DFT (r2SCAN) predicts that Ruddlesden–Popper Li$_2$Nb$_2$O$_7$Sr (I4/mmm, tetragonal) has a V/N of 11.7 A^3/atom. Measurements on it find a volume of 11.76 Å³/atom (diffraction).